Relaxed structures from a DFT study of Pd on Dy's site in Dy2O3 (Ia-3)

They can include metastable forms and reference structures, such as a clean host or a free molecule. Learned potentials proposed many of the starting structures, and made any amorphous part.

A periodic cell (Dy31O48Pd, charge -1), relaxed in r2SCAN with forces of up to 0.14 eV/Å left:
80
Lattice="0 0 -10.5989 0 10.5989 0 10.5989 0 0" pbc="T T T"
Dy 8.033 2.237 -10.587
Dy 7.928 7.571 -10.585
O 3.831 1.384 -9.553
O 6.833 3.896 -9.565
O 1.483 6.71 -9.561
O 9.643 1.348 -9.26
O 1.06 3.808 -9.231
O 6.318 6.758 -9.218
O 8.766 8.973 -9.249
O 4.215 9.109 -9.232
O 1.263 9.62 -9.16
O 6.69 1.037 -9.103
O 3.964 4.28 -9.075
O 9.23 6.251 -9.113
Dy 5.323 2.647 -8.298
Dy 10.52 7.976 -8.322
Dy 2.966 0.022 -7.979
Dy 2.3 5.323 -7.961
Dy 7.615 5.276 -7.954
Dy 8.281 10.558 -7.935
Dy 0.027 2.613 -7.639
Dy 5.306 7.95 -7.614
O 1.388 1.046 -6.798
O 9.242 4.233 -6.798
O 3.93 6.351 -6.795
O 6.661 9.542 -6.761
O 4.259 1.485 -6.692
O 6.356 3.786 -6.661
O 1.032 6.798 -6.684
O 9.581 9.088 -6.61
O 1.506 3.927 -6.362
O 3.787 9.237 -6.362
O 9.133 1.381 -6.346
O 6.8 6.665 -6.345
Dy 2.662 2.312 -5.312
Dy 7.982 2.979 -5.293
Dy 0.009 5.296 -5.3
Dy 5.309 5.296 -5.3
Dy 2.635 7.613 -5.308
Dy 7.957 8.28 -5.289
Dy 0.01 10.596 -5.299
Dy 5.308 10.596 -5.3
O 3.819 3.928 -4.256
O 1.487 9.212 -4.25
O 6.83 1.355 -4.237
O 9.113 6.666 -4.237
O 1.04 1.505 -3.988
O 9.585 3.793 -3.916
O 4.261 6.807 -3.94
O 6.359 9.107 -3.907
O 3.958 1.052 -3.838
O 6.689 4.242 -3.806
O 1.376 6.36 -3.801
O 9.23 9.545 -3.8
Dy 5.313 2.642 -2.985
Dy 10.591 7.978 -2.962
Dy 2.337 0.037 -2.662
Dy 3.003 5.315 -2.647
Dy 8.317 5.269 -2.639
Dy 7.652 10.569 -2.621
Dy 0.097 2.616 -2.276
Dy 5.294 7.944 -2.302
O 1.388 4.338 -1.49
O 6.653 6.311 -1.526
O 3.928 9.555 -1.498
O 9.354 0.966 -1.437
O 6.404 1.484 -1.367
O 4.298 3.832 -1.382
O 9.56 6.785 -1.37
O 1.841 1.61 -1.339
O 0.975 9.25 -1.338
O 9.134 3.881 -1.041
O 3.783 6.695 -1.035
O 6.786 9.207 -1.047
Dy 2.688 3.019 -0.017
Dy 0.009 5.295 -0.001
Dy 5.309 5.296 -0.001
Dy 2.585 8.355 -0.011
Pd 0.008 10.594 -0.005
Dy 5.308 10.595 -0.001

A periodic cell (Dy31O48Pd, charge -1, atomic moments summing to 1.9 μB), relaxed in r2SCAN:
80
Lattice="0 0 -10.5989 0 10.5989 0 10.5989 0 0" pbc="T T T"
Dy 2.646 2.977 -10.592
Dy 2.626 8.318 -10.595
O 6.81 3.92 -9.559
O 1.504 6.667 -9.561
O 3.825 1.376 -9.549
O 9.075 9.197 -9.525
O 9.536 1.528 -9.202
O 1.059 3.812 -9.219
O 6.355 6.795 -9.231
O 4.273 9.11 -9.223
O 6.68 1.034 -9.104
O 3.943 4.256 -9.093
O 9.233 6.33 -9.113
O 1.407 9.523 -9.067
Dy 5.318 2.645 -8.296
Dy 0.006 7.979 -8.322
Dy 2.989 0.003 -7.962
Dy 8.33 -0.001 -7.982
Dy 2.313 5.304 -7.952
Dy 7.621 5.293 -7.96
Dy 0.016 2.633 -7.62
Dy 5.313 7.955 -7.612
O 1.389 1.046 -6.785
O 9.239 4.249 -6.798
O 3.939 6.345 -6.797
O 6.685 9.556 -6.799
O 4.269 1.503 -6.666
O 6.359 3.799 -6.67
O 1.05 6.795 -6.676
O 9.571 9.1 -6.671
O 9.122 1.373 -6.335
O 1.515 3.93 -6.338
O 6.805 6.666 -6.349
O 3.811 9.227 -6.347
Dy 2.656 2.299 -5.29
Dy 7.968 2.984 -5.296
Dy 0.009 5.296 -5.3
Dy 5.309 5.296 -5.3
Dy 2.65 7.607 -5.304
Dy 7.962 8.293 -5.309
Dy 0.009 10.595 -5.3
Dy 5.309 10.596 -5.3
O 6.807 1.365 -4.253
O 3.813 3.926 -4.25
O 9.102 6.662 -4.261
O 1.495 9.219 -4.264
O 1.046 1.492 -3.929
O 9.568 3.796 -3.923
O 4.259 6.792 -3.93
O 6.348 9.09 -3.934
O 3.933 1.036 -3.8
O 6.678 4.246 -3.803
O 1.378 6.343 -3.801
O 9.229 9.545 -3.815
Dy 5.305 2.637 -2.987
Dy 0.003 7.959 -2.979
Dy 2.997 5.298 -2.639
Dy 8.304 5.287 -2.648
Dy 2.287 10.593 -2.618
Dy 7.629 10.589 -2.637
Dy 0.013 2.613 -2.277
Dy 5.299 7.947 -2.304
O 9.211 1.069 -1.532
O 1.385 4.261 -1.487
O 6.674 6.335 -1.506
O 3.938 9.558 -1.495
O 6.344 1.482 -1.376
O 4.263 3.797 -1.368
O 9.558 6.78 -1.38
O 1.081 9.065 -1.397
O 1.543 1.395 -1.074
O 6.794 9.216 -1.051
O 9.114 3.925 -1.039
O 3.808 6.672 -1.04
Dy 7.991 2.273 -0.004
Dy 0.009 5.296 0
Dy 5.309 5.296 0
Dy 7.971 7.614 -0.007
Pd 0.01 10.596 -0.001
Dy 5.309 10.595 0

A periodic cell (Dy31O48Pd, charge +1), relaxed in r2SCAN:
80
Lattice="0 0 -10.5989 0 10.5989 0 10.5989 0 0" pbc="T T T"
Dy 5.292 0.001 -10.598
Pd 10.59 0.003 -10.597
Dy 7.962 2.266 -10.578
Dy 2.634 2.984 -10.555
O 9.223 9.31 -9.703
O 3.822 1.381 -9.555
O 6.807 3.922 -9.555
O 1.487 6.71 -9.56
O 9.693 1.372 -9.303
O 1.034 3.833 -9.217
O 6.342 6.818 -9.241
O 4.185 9.112 -9.231
O 1.28 9.704 -9.232
O 6.7 1.04 -9.101
O 3.913 4.25 -9.1
O 9.221 6.404 -9.109
Dy 5.311 2.658 -8.289
Dy 0.009 7.971 -8.334
Dy 2.972 0.045 -7.954
Dy 7.605 5.317 -7.952
Dy 8.325 10.58 -7.97
Dy 2.3 5.322 -7.941
Dy 0.033 2.646 -7.615
Dy 5.273 7.954 -7.615
O 1.37 1.044 -6.767
O 9.231 4.249 -6.816
O 3.912 6.356 -6.786
O 6.669 9.557 -6.816
O 4.239 1.499 -6.676
O 6.344 3.813 -6.676
O 1.034 6.819 -6.678
O 9.552 9.104 -6.708
O 9.099 1.369 -6.402
O 6.777 6.679 -6.353
O 3.771 9.242 -6.352
O 1.49 3.924 -6.348
Dy 5.288 0 -5.299
Dy 10.59 0.003 -5.298
Dy 2.647 2.31 -5.278
Dy 7.943 2.985 -5.314
Dy 5.289 5.3 -5.299
Dy 10.59 5.301 -5.3
Dy 2.637 7.616 -5.282
Dy 7.933 8.291 -5.321
O 6.806 1.358 -4.247
O 3.802 3.923 -4.245
O 9.092 6.678 -4.249
O 1.479 9.232 -4.195
O 1.029 1.5 -3.889
O 9.546 3.785 -3.92
O 4.236 6.788 -3.921
O 6.34 9.103 -3.922
O 3.911 1.045 -3.781
O 6.667 4.247 -3.812
O 1.347 6.353 -3.78
O 9.209 9.556 -3.831
Dy 5.306 2.648 -2.983
Dy 10.546 7.956 -2.981
Dy 8.279 5.28 -2.656
Dy 2.254 0.021 -2.629
Dy 2.974 5.284 -2.646
Dy 7.608 10.559 -2.644
Dy 10.568 2.63 -2.265
Dy 5.268 7.945 -2.309
O 1.359 4.197 -1.488
O 6.667 6.352 -1.497
O 3.88 9.563 -1.496
O 9.299 0.904 -1.373
O 6.393 1.491 -1.367
O 4.237 3.782 -1.357
O 9.545 6.769 -1.379
O 0.886 9.233 -1.29
O 9.092 3.893 -1.038
O 3.772 6.68 -1.043
O 6.759 9.221 -1.044
O 1.359 1.292 -0.895
Dy 5.289 5.3 0.001
Dy 10.59 5.3 0
Dy 7.944 7.62 -0.041
Dy 2.619 8.335 -0.02

A periodic cell (Dy31O48Pd, charge +3), relaxed in r2SCAN with forces of up to 0.45 eV/Å left:
80
Lattice="0 0 -10.5989 0 10.5989 0 10.5989 0 0" pbc="T T T"
Pd 10.412 0.192 -10.593
Dy 2.638 2.995 -10.558
Dy 2.923 8.116 -10.554
O 9.16 9.412 -9.678
O 1.22 9.596 -9.729
O 3.818 1.382 -9.563
O 6.806 3.935 -9.539
O 1.519 6.714 -9.533
O 9.592 1.501 -9.328
O 6.33 6.817 -9.251
O 1.04 3.843 -9.223
O 4.237 9.108 -9.181
O 6.676 1.065 -9.109
O 3.922 4.262 -9.126
O 9.22 6.429 -9.105
Dy 5.314 2.684 -8.289
Dy 10.572 7.908 -8.334
Dy 8.285 0.019 -7.941
Dy 3.096 0.087 -7.895
Dy 2.321 5.309 -7.936
Dy 7.609 5.316 -7.944
Dy 0.038 2.66 -7.624
Dy 5.308 7.93 -7.581
O 1.38 0.958 -6.847
O 9.24 4.24 -6.84
O 3.915 6.359 -6.775
O 6.682 9.563 -6.804
O 4.258 1.481 -6.678
O 6.352 3.812 -6.68
O 1.028 6.822 -6.69
O 9.576 9.114 -6.726
O 9.139 1.366 -6.377
O 1.497 3.889 -6.361
O 6.801 6.674 -6.344
O 3.79 9.245 -6.319
Dy 2.652 2.307 -5.284
Dy 7.95 2.98 -5.322
Dy 0.005 5.268 -5.334
Dy 5.3 5.29 -5.305
Dy 2.652 7.611 -5.271
Dy 7.953 8.299 -5.343
Dy 0.004 10.598 -5.286
Dy 5.322 10.585 -5.281
O 6.813 1.355 -4.253
O 3.809 3.895 -4.272
O 9.122 6.674 -4.278
O 1.501 9.216 -4.018
O 1.059 1.503 -3.904
O 9.545 3.796 -3.945
O 4.238 6.769 -3.934
O 6.366 9.096 -3.939
O 3.913 1.026 -3.768
O 6.676 4.249 -3.81
O 1.353 6.314 -3.817
O 9.231 9.54 -3.818
Dy 10.504 7.84 -3.066
Dy 5.32 2.651 -2.997
Dy 2.991 5.244 -2.681
Dy 8.277 5.278 -2.672
Dy 7.604 10.559 -2.663
Dy 2.343 0.075 -2.617
Dy 5.317 7.922 -2.36
Dy 10.568 2.682 -2.3
O 1.36 4.221 -1.496
O 6.707 6.363 -1.505
O 3.875 9.489 -1.476
O 9.222 0.996 -1.382
O 6.363 1.485 -1.382
O 4.239 3.756 -1.376
O 9.58 6.818 -1.379
O 9.088 3.936 -1.055
O 3.866 6.6 -1.088
O 6.758 9.226 -1.067
O 1.274 1.324 -0.92
O 0.97 9.222 -0.589
Dy 5.316 0.022 -0.009
Dy 7.893 2.336 -0.004
Dy 0.003 5.297 -0.012
Dy 5.345 5.253 -0.028
Dy 7.926 7.642 -0.048

A periodic cell (Dy31O48Pd, charge +3, atomic moments summing to 1.8 μB), relaxed in r2SCAN:
80
Lattice="0 0 -10.5989 0 10.5989 0 10.5989 0 0" pbc="T T T"
Dy 7.961 2.274 -10.581
Dy 2.65 2.988 -10.553
O 9.243 9.325 -9.733
O 3.829 1.382 -9.555
O 6.817 3.916 -9.556
O 1.496 6.714 -9.561
O 9.729 1.353 -9.326
O 1.044 3.831 -9.219
O 6.352 6.813 -9.244
O 4.186 9.111 -9.235
O 1.272 9.73 -9.245
O 6.712 1.04 -9.104
O 3.92 4.247 -9.105
O 9.231 6.412 -9.114
Dy 5.322 2.658 -8.287
Dy 0.018 7.962 -8.327
Dy 2.985 0.047 -7.95
Dy 7.624 5.318 -7.955
Dy 8.323 10.579 -7.964
Dy 2.312 5.322 -7.944
Dy 0.046 2.651 -7.614
Dy 5.279 7.952 -7.628
O 1.38 1.046 -6.77
O 9.24 4.245 -6.816
O 3.922 6.353 -6.791
O 6.681 9.554 -6.821
O 4.247 1.495 -6.68
O 6.353 3.81 -6.678
O 1.044 6.818 -6.685
O 9.558 9.102 -6.717
O 9.11 1.366 -6.414
O 1.495 3.921 -6.354
O 6.787 6.675 -6.357
O 3.784 9.241 -6.356
Dy 5.298 0 -5.301
Dy 10.597 -0.001 -5.301
Dy 2.657 2.313 -5.278
Dy 7.952 2.974 -5.321
Dy 5.298 5.298 -5.302
Dy 10.597 5.299 -5.302
Dy 2.645 7.624 -5.283
Dy 7.94 8.285 -5.326
O 9.101 6.676 -4.251
O 6.812 1.357 -4.248
O 3.809 3.923 -4.247
O 1.486 9.231 -4.19
O 1.039 1.497 -3.887
O 9.553 3.779 -3.918
O 4.245 6.788 -3.927
O 6.35 9.103 -3.924
O 3.914 1.045 -3.782
O 6.674 4.245 -3.813
O 1.355 6.353 -3.789
O 9.216 9.552 -3.834
Dy 5.317 2.646 -2.977
Dy 10.549 7.947 -2.991
Dy 8.284 5.275 -2.661
Dy 7.611 10.551 -2.654
Dy 2.272 0.018 -2.639
Dy 2.972 5.28 -2.649
Dy 10.578 2.636 -2.276
Dy 5.275 7.941 -2.317
O 1.365 4.186 -1.491
O 6.676 6.351 -1.498
O 3.884 9.559 -1.499
O 9.323 0.869 -1.357
O 6.411 1.488 -1.369
O 4.244 3.786 -1.36
O 9.551 6.767 -1.385
O 0.87 9.24 -1.279
O 9.1 3.885 -1.042
O 3.779 6.684 -1.048
O 6.768 9.217 -1.049
O 1.357 1.276 -0.871
Pd 0.002 0.001 -0.004
Dy 5.298 0 -0.002
Dy 5.298 5.299 -0.002
Dy 10.597 5.299 -0.002
Dy 7.947 7.611 -0.05
Dy 2.635 8.325 -0.021

A periodic cell (Dy31O48Pd, charge -3), relaxed in r2SCAN with forces of up to 0.11 eV/Å left:
80
Lattice="0 0 -10.5989 0 10.5989 0 10.5989 0 0" pbc="T T T"
Dy 2.634 2.974 -10.562
Dy 7.941 7.606 -10.59
Dy 2.609 8.303 -10.56
Pd 1.205 0.251 -10.258
O 3.934 1.45 -9.558
O 6.781 3.915 -9.58
O 1.476 6.644 -9.554
O 8.872 9.059 -9.341
O 1.052 3.836 -9.214
O 6.321 6.766 -9.226
O 4.305 9.127 -9.217
O 6.653 1.013 -9.12
O 9.334 1.702 -9.095
O 3.939 4.276 -9.077
O 9.2 6.253 -9.134
O 1.422 9.346 -8.826
Dy 5.339 2.639 -8.306
Dy 10.507 7.947 -8.285
Dy 2.989 0.049 -8.005
Dy 8.311 0.027 -8.004
Dy 2.292 5.307 -7.956
Dy 7.605 5.263 -7.971
Dy 0.005 2.607 -7.65
Dy 5.318 7.974 -7.614
O 1.392 1.049 -6.763
O 9.224 4.244 -6.791
O 3.933 6.349 -6.806
O 6.671 9.574 -6.783
O 4.265 1.517 -6.665
O 6.357 3.801 -6.655
O 1.017 6.769 -6.675
O 9.556 9.093 -6.618
O 6.795 6.661 -6.356
O 3.812 9.22 -6.352
O 9.126 1.373 -6.28
O 1.515 3.931 -6.334
Dy 2.632 2.288 -5.286
Dy 7.966 2.976 -5.285
Dy 5.293 5.294 -5.303
Dy 10.594 5.276 -5.316
Dy 2.63 7.608 -5.336
Dy 7.944 8.296 -5.307
Dy 0.001 10.592 -5.299
Dy 5.279 10.589 -5.308
O 6.76 1.371 -4.277
O 3.791 3.934 -4.251
O 9.069 6.636 -4.288
O 1.482 9.209 -4.321
O 1.028 1.483 -3.95
O 6.319 9.079 -3.953
O 9.556 3.812 -3.93
O 4.244 6.799 -3.944
O 3.905 1.018 -3.81
O 6.654 4.243 -3.799
O 1.372 6.312 -3.843
O 9.211 9.528 -3.802
Dy 5.263 2.625 -2.993
Dy 0.002 7.925 -3.012
Dy 7.61 0.012 -2.655
Dy 2.982 5.32 -2.629
Dy 8.286 5.292 -2.648
Dy 2.283 10.522 -2.601
Dy 0 2.624 -2.309
Dy 5.295 7.947 -2.312
O 9.081 1.245 -1.718
O 1.381 4.31 -1.482
O 6.646 6.312 -1.518
O 1.258 8.811 -1.548
O 3.988 9.55 -1.528
O 6.273 1.473 -1.397
O 4.249 3.812 -1.378
O 9.525 6.794 -1.395
O 1.641 1.52 -1.248
O 6.805 9.207 -1.073
O 9.102 3.969 -1.041
O 3.817 6.675 -1.029
Dy 7.992 2.278 -0.046
Dy 0.001 5.307 -0.015
Dy 5.288 5.288 -0.005
Dy 5.303 10.597 -0.013

A periodic cell (Dy31O48Pd, charge -2, atomic moments summing to 1 μB), relaxed in r2SCAN:
80
Lattice="0 0 -10.5989 0 10.5989 0 10.5989 0 0" pbc="T T T"
O 6.765 3.935 -9.561
O 1.494 6.654 -9.563
O 3.799 1.378 -9.546
O 9.027 9.221 -9.496
O 1.05 3.812 -9.215
O 6.351 6.798 -9.233
O 4.294 9.118 -9.215
O 6.616 1.026 -9.102
O 3.924 4.259 -9.099
O 9.222 6.334 -9.117
O 1.425 9.493 -9.074
O 9.268 1.813 -9.01
Dy 5.293 2.643 -8.297
Dy 10.588 8.01 -8.335
Dy 8.314 0.064 -7.99
Dy 2.299 5.307 -7.957
Dy 7.611 5.286 -7.964
Dy 2.969 10.596 -7.974
Dy 10.586 2.664 -7.59
Dy 5.317 7.968 -7.615
O 1.376 1.053 -6.792
O 9.218 4.28 -6.768
O 3.938 6.346 -6.81
O 6.682 9.573 -6.796
O 4.254 1.507 -6.661
O 6.343 3.802 -6.67
O 1.032 6.803 -6.691
O 9.561 9.114 -6.675
O 6.799 6.67 -6.352
O 3.813 9.225 -6.352
O 9.114 1.381 -6.259
O 1.521 3.951 -6.322
Dy -0.001 -0.001 -5.302
Dy 5.298 0 -5.302
Dy 2.637 2.292 -5.286
Dy 7.958 2.992 -5.281
Dy -0.001 5.299 -5.302
Dy 5.298 5.299 -5.302
Dy 2.638 7.606 -5.324
Dy 7.96 8.306 -5.317
O 6.784 1.373 -4.251
O 3.798 3.929 -4.252
O 9.076 6.647 -4.282
O 1.483 9.217 -4.344
O 1.035 1.483 -3.929
O 9.565 3.795 -3.912
O 4.253 6.796 -3.934
O 6.341 9.091 -3.943
O 3.914 1.024 -3.809
O 6.659 4.252 -3.794
O 1.379 6.319 -3.836
O 9.22 9.546 -3.812
Dy 5.278 2.63 -2.989
Dy 0.01 7.934 -3.013
Dy 7.627 0.002 -2.63
Dy 2.985 5.312 -2.64
Dy 8.297 5.292 -2.647
Dy 2.283 10.536 -2.613
Dy 0.009 2.589 -2.268
Dy 5.304 7.955 -2.307
O 1.329 8.786 -1.594
O 9.171 1.106 -1.531
O 1.374 4.265 -1.486
O 6.672 6.338 -1.505
O 3.981 9.571 -1.503
O 6.303 1.481 -1.389
O 4.246 3.8 -1.371
O 9.547 6.786 -1.388
O 1.569 1.377 -1.107
O 6.798 9.22 -1.058
O 9.102 3.944 -1.041
O 3.83 6.663 -1.043
Dy 5.298 0 -0.003
Dy 7.956 2.314 -0.004
Dy 2.625 2.963 0
Dy 5.298 5.299 -0.002
Dy 10.597 5.299 -0.002
Dy 7.971 7.634 -0.006
Dy 2.64 8.285 0
Pd 10.596 10.597 -0.004

A periodic cell (Dy31O48Pd, atomic moments summing to 1 μB), relaxed in r2SCAN:
80
Lattice="0 0 -10.5989 0 10.5989 0 10.5989 0 0" pbc="T T T"
Dy 2.621 2.974 -10.568
Dy 2.616 8.332 -10.573
O 9.217 9.283 -9.666
O 3.813 1.376 -9.551
O 6.798 3.923 -9.562
O 1.495 6.665 -9.56
O 9.651 1.407 -9.314
O 1.036 3.819 -9.218
O 6.347 6.811 -9.237
O 4.254 9.109 -9.225
O 6.7 1.041 -9.112
O 3.916 4.246 -9.101
O 9.215 6.379 -9.116
O 1.419 9.513 -9.032
Dy 5.312 2.65 -8.296
Dy 0.025 7.963 -8.31
Dy 7.607 5.308 -7.963
Dy 8.337 10.585 -7.994
Dy 2.987 0.011 -7.943
Dy 2.302 5.306 -7.943
Dy 0.023 2.635 -7.626
Dy 5.291 7.954 -7.609
O 1.374 1.049 -6.769
O 9.231 4.246 -6.817
O 3.917 6.351 -6.788
O 6.677 9.562 -6.819
O 4.257 1.514 -6.659
O 6.343 3.812 -6.678
O 1.042 6.798 -6.665
O 9.551 9.105 -6.696
O 9.101 1.37 -6.393
O 6.788 6.671 -6.351
O 1.484 3.919 -6.346
O 3.793 9.231 -6.335
Dy 5.29 0.002 -5.299
Dy 10.589 0.002 -5.299
Dy 2.645 2.306 -5.281
Dy 7.942 2.988 -5.314
Dy 5.29 5.301 -5.299
Dy 10.589 5.301 -5.299
Dy 2.638 7.614 -5.284
Dy 7.935 8.296 -5.317
O 6.787 1.372 -4.262
O 9.095 6.683 -4.251
O 3.792 3.931 -4.247
O 1.479 9.232 -4.205
O 1.029 1.498 -3.901
O 9.538 3.804 -3.932
O 4.236 6.79 -3.92
O 6.322 9.089 -3.939
O 3.903 1.04 -3.778
O 6.662 4.251 -3.81
O 1.348 6.356 -3.78
O 9.205 9.553 -3.828
Dy 5.288 2.649 -2.988
Dy 10.556 7.967 -2.972
Dy 8.277 5.296 -2.655
Dy 7.593 10.591 -2.655
Dy 2.242 0.017 -2.603
Dy 2.972 5.295 -2.635
Dy 10.554 2.639 -2.287
Dy 5.267 7.953 -2.302
O 9.16 1.09 -1.565
O 1.364 4.223 -1.481
O 6.663 6.357 -1.497
O 3.88 9.562 -1.485
O 6.325 1.493 -1.372
O 4.232 3.791 -1.361
O 9.543 6.783 -1.38
O 0.929 9.196 -1.283
O 9.084 3.937 -1.037
O 3.781 6.679 -1.036
O 6.767 9.226 -1.047
O 1.362 1.319 -0.932
Dy 5.29 0.001 0.001
Pd 10.589 0.002 0.001
Dy 7.963 2.27 -0.024
Dy 5.29 5.301 0.001
Dy 10.589 5.301 0.001
Dy 7.957 7.628 -0.03

A periodic cell (Dy31O48Pd, charge +2, atomic moments summing to 0.9 μB), relaxed in r2SCAN:
80
Lattice="0 0 -10.5989 0 10.5989 0 10.5989 0 0" pbc="T T T"
Dy 7.953 2.272 -10.578
Dy 2.641 2.989 -10.552
Dy 10.588 5.301 -10.598
O 9.232 9.322 -9.724
O 3.821 1.383 -9.554
O 6.808 3.919 -9.556
O 1.488 6.714 -9.56
O 9.714 1.359 -9.319
O 1.034 3.832 -9.217
O 6.343 6.817 -9.241
O 4.18 9.112 -9.231
O 1.269 9.725 -9.242
O 6.703 1.04 -9.101
O 3.911 4.249 -9.102
O 9.222 6.413 -9.109
Dy 5.314 2.66 -8.286
Dy 0.012 7.965 -8.329
Dy 7.609 5.318 -7.951
Dy 8.32 10.581 -7.962
Dy 2.976 0.047 -7.947
Dy 2.302 5.326 -7.94
Dy 0.036 2.653 -7.611
Dy 5.272 7.952 -7.618
O 1.371 1.046 -6.766
O 9.232 4.249 -6.813
O 3.912 6.354 -6.787
O 6.673 9.559 -6.818
O 4.237 1.498 -6.677
O 6.343 3.813 -6.676
O 1.032 6.82 -6.682
O 9.551 9.102 -6.713
O 9.1 1.369 -6.409
O 1.487 3.923 -6.35
O 6.779 6.679 -6.353
O 3.775 9.244 -6.351
Dy 5.29 0.002 -5.299
Dy 10.589 0.001 -5.299
Dy 2.648 2.313 -5.274
Dy 7.941 2.981 -5.316
Dy 5.29 5.301 -5.299
Dy 10.59 5.301 -5.298
Dy 2.638 7.621 -5.282
Dy 7.931 8.289 -5.323
O 6.805 1.359 -4.246
O 3.801 3.923 -4.246
O 9.093 6.679 -4.248
O 1.48 9.234 -4.188
O 1.028 1.499 -3.884
O 9.547 3.781 -3.916
O 4.236 6.79 -3.922
O 6.341 9.104 -3.921
O 3.907 1.043 -3.78
O 6.667 4.248 -3.81
O 1.347 6.354 -3.783
O 9.208 9.557 -3.831
Dy 5.306 2.649 -2.979
Dy 10.542 7.95 -2.987
Dy 8.277 5.277 -2.658
Dy 7.602 10.554 -2.65
Dy 2.26 0.022 -2.635
Dy 2.97 5.283 -2.647
Dy 10.569 2.637 -2.268
Dy 5.266 7.942 -2.312
O 1.357 4.19 -1.488
O 6.669 6.353 -1.495
O 3.876 9.562 -1.498
O 9.309 0.879 -1.357
O 6.401 1.491 -1.366
O 4.237 3.786 -1.356
O 9.546 6.769 -1.381
O 0.866 9.243 -1.278
O 9.091 3.888 -1.038
O 3.771 6.684 -1.042
O 6.759 9.219 -1.043
O 1.346 1.279 -0.872
Dy 5.29 0.002 0
Pd 10.588 0.001 0.001
Dy 5.29 5.301 0.001
Dy 7.938 7.613 -0.046
Dy 2.627 8.331 -0.019

A periodic cell (Dy31O48Pd, charge -1), relaxed in r2SCAN with forces of up to 0.14 eV/Å left:
80
Lattice="0 0 -10.5989 0 10.5989 0 10.5989 0 0" pbc="T T T"
Dy 2.626 2.985 -10.59
Dy 0.003 5.335 -10.586
Dy 5.28 5.333 -10.588
Dy 7.952 7.616 -10.577
Dy 2.713 8.355 -10.559
Dy 5.333 10.518 -10.557
O 3.879 1.344 -9.72
O 6.775 3.922 -9.573
O 9.153 9.244 -9.555
O 1.51 6.749 -9.538
O 4.476 8.857 -9.402
O 9.536 1.526 -9.236
O 1.013 3.844 -9.226
O 6.406 6.739 -9.214
O 6.693 1.041 -9.102
O 3.901 4.252 -9.117
O 9.268 6.387 -9.056
O 1.464 9.806 -9.104
Dy 5.277 2.635 -8.352
Dy 0.057 8.025 -8.279
Pd 2.651 0.684 -8.15
Dy 8.304 0.005 -7.951
Dy 7.611 5.292 -7.957
Dy 2.285 5.304 -7.946
Dy 0.011 2.623 -7.619
Dy 5.26 7.965 -7.594
O 4.039 1.559 -6.833
O 9.229 4.227 -6.805
O 3.906 6.283 -6.798
O 6.691 9.564 -6.823
O 1.295 0.94 -6.702
O 6.323 3.752 -6.688
O 1.027 6.797 -6.673
O 9.542 9.088 -6.66
O 9.099 1.364 -6.338
O 1.467 3.918 -6.346
O 6.794 6.64 -6.335
O 3.982 9.038 -6.112
Dy 5.251 10.575 -5.376
Dy 2.593 2.299 -5.295
Dy 7.939 2.982 -5.305
Dy 5.279 5.271 -5.314
Dy 10.575 5.307 -5.306
Dy 2.661 7.588 -5.284
Dy 7.919 8.281 -5.305
Dy 10.565 10.56 -5.256
O 6.78 1.382 -4.272
O 3.781 3.903 -4.258
O 9.084 6.668 -4.247
O 1.472 9.202 -4.224
O 6.321 9.128 -3.955
O 3.907 1.051 -3.861
O 1.006 1.492 -3.918
O 9.537 3.811 -3.928
O 4.262 6.744 -3.911
O 6.658 4.244 -3.8
O 1.344 6.313 -3.778
O 9.199 9.515 -3.782
Dy 5.284 2.629 -2.994
Dy 10.594 7.941 -2.965
Dy 7.589 0.008 -2.668
Dy 2.307 10.595 -2.657
Dy 2.989 5.291 -2.64
Dy 8.271 5.302 -2.644
Dy 10.587 2.673 -2.309
Dy 5.295 7.952 -2.325
O 9.217 1.077 -1.52
O 1.361 4.27 -1.476
O 6.661 6.347 -1.49
O 3.938 9.57 -1.536
O 6.345 1.483 -1.382
O 4.246 3.802 -1.368
O 9.536 6.8 -1.356
O 1.036 9.127 -1.356
O 1.492 1.401 -1.089
O 3.781 6.685 -1.058
O 6.842 9.205 -1.088
O 9.099 3.954 -1.03
Dy 0.033 0.06 -0.003
Dy 7.934 2.312 -0.017
